Calculated properties

With r²SCAN, we obtain for Cs24Pr8ScSb15O48 [P3m1, No. 156] a calculated density of 5.14 g/cc and an energy above the convex hull of competing phases of 25 meV per atom.
Calculations on ThCu3 [Pmmn, No. 59] with r²SCAN yield a cell volume per atom of 17.4 Å3/atom.
Calculations on PrPdAu [C2/m] with r²SCAN yield a cell volume per atom of 22.3 Å3/atom.
With r²SCAN, we obtain for orthorhombic Cu2ZnSiS4 an enthalpy of formation of -0.68 eV per atom.
With the study of doping limits (r²SCAN+rVV10, against HSE06's band edges), we obtain for SbSe2 [C2/m, No. 12] a depth of the n-type pinning level below the bottom of the conduction band of 0.51 eV and an E_pin(p-type) − E_VBM of -0.38 eV.
Calculations on the (001) face of MgB2C2 [Cmce, No. 64] with r²SCAN (remark: may be polar) yield a surface energy of 1.62 J/m2.
With r²SCAN+rVV10, we obtain for the (111) face of Laves phase KBi2 a surface energy of 0.39 J/m2.
With r²SCAN, we obtain for YPdSi [Pmmn, No. 59] a net spin moment of 0.00 μB per atom.
With r²SCAN, we obtain for Sc4Ag3In [R-3m, No. 166] a rigidity modulus of 33 GPa and a Young modulus of 87 GPa.
Calculations on the (0001) face of PdPtTe3 [R-3m, No. 166] with RPBE yield a RPBE ΔE_ads(*O) of 2.299 eV, an OOH adsorption energy (RPBE) of 4.57 eV and a DFT-RPBE adsorption energy of atomic oxygen minus that of OOH of -2.27 eV.
Calculations on RuRh2 [I4/mmm, No. 139] with r²SCAN yield an elongation of the Wulff shape of 1, a Wulff shape flatness of 1.1, an average surface energy γ_avg of the Wulff particle of 2.60 J/m2, an energy of formation of a 5 nm nanocrystal of 0.285 eV per atom and an ECS sphericity of 0.94.
Calculations on TiMo2Si6 [C222] with r²SCAN yield a mean energy for a set of vacant lattice sites of 1.68 eV.
With r²SCAN, we obtain for the (001) surface of Ti(CO3)2 [P21/c] a surface energy of 0.50 J/m2.
With r²SCAN+rVV10, without spin-orbit coupling, at 300 K, we obtain for alpha-SrCN2 an electron density-of-states effective mass of 0.67 m₀ and a hole density-of-states effective mass of 3.39 m₀.
With r²SCAN, we obtain for the (0001) face of Fe2Ir3 [R-3m, No. 166] a vacuum work function of 5.32 eV.
With r²SCAN+U+rVV10, we obtain for MgV5O10 [P1, No. 1] a rigidity modulus of 77 GPa and a Young modulus of 199 GPa.
With r²SCAN, we obtain for Sr3Ag2Ge3 [Cmcm, No. 63] a calculated density of 5.50 g/cc, an energy above the convex hull of competing phases of 28 meV per atom, a cohesive energy of 3.38 eV per atom and a DOS(E_F) of 0.45 per eV per atom.
Calculations on Rh3InSnSe2 [R-3m, No. 166] with r²SCAN+rVV10 yield a net spin moment of 0.00 μB per atom.
With r²SCAN, we obtain for LaMoO3 [Pnma] a calculated density of 7.11 g/cc, an energy above the convex hull of competing phases of 77 meV per atom and a cohesive energy of 6.43 eV per atom.
With r²SCAN+U, we obtain for Mg3MoO6 [R3, No. 146] a net spin moment of 0.00 μB per atom.
With r²SCAN, we obtain for MnOs [Pmma] a bulk modulus of 209 GPa.
Calculations on ScZrPb [P4/nmm, No. 129] with r²SCAN yield a cell volume per atom of 24.4 Å3/atom.
Calculations on tetragonal SrHfO3 [I4/mcm] with HSE yield a theoretical lowest direct bandgap of 5.79 eV, a theoretical band gap in the presence of spin-orbit coupling of 5.64 eV, a calculated density of 7.62 g/cc and an energy above the convex hull of competing phases of 8 meV per atom. Measurements on SrHfO3 (Pnma) find a band gap of 6.1 eV (film, spectroscopic ellipsometry). Measurements on SrHfO3 (cubic perovskite, Pm-3m) find a band gap of 6.1 eV. Measurements on SrHfO3 (perovskite) find a density of 7.74 g/cm³ (from unit-cell volume).
With r²SCAN+rVV10, we obtain for the (0001) surface of BaSb2O(BO3)2 [P63/m] a surface energy of 0.20 J/m2.
With r²SCANh, we obtain for LiGeSbTe3 [P3m1, No. 156] a cell volume per atom of 28.1 Å3/atom.
With r²SCAN, we obtain for the (110) face of A-site-ordered perovskite CaCu3V4O12 a surface energy of 1.10 J/m2.
With r²SCAN, we obtain for Zr as a dilute alloying solute in ZrTi16Fe15 [Fm-3m, No. 225] (remark: with the Zr on Ti) an enthalpy of solution of the dopant of 0.66 eV, a dopant solution enthalpy ΔH_sol at the solid solubility limit of 0.76 eV, a ΔV per solute atom of 6.3 Å³ and a binding energy of the impurity-vacancy pair of 0.28 eV.
Calculations on Zr2Ni3Ge4 [Cmce, No. 64] with r²SCAN yield a bulk modulus of 160 GPa.
Calculations on the (110) face of Ba16LaAg8Sc7O32 [I4/mmm, No. 139] with r²SCAN (remark: may be polar) yield a surface energy of 1.19 J/m2.
Calculations on the (01-13) face of hexagonal Sb2Te with vdW-DF3-opt2 yield a vacuum work function of 4.50 eV.
Calculations on Sc4N3 [C2/m, No. 12] with r²SCAN yield a rigidity modulus of 118 GPa and a Young modulus of 284 GPa.
With HSE, we obtain for TlAgSe [Pnma, No. 62] a theoretical energy gap of 1.18 eV.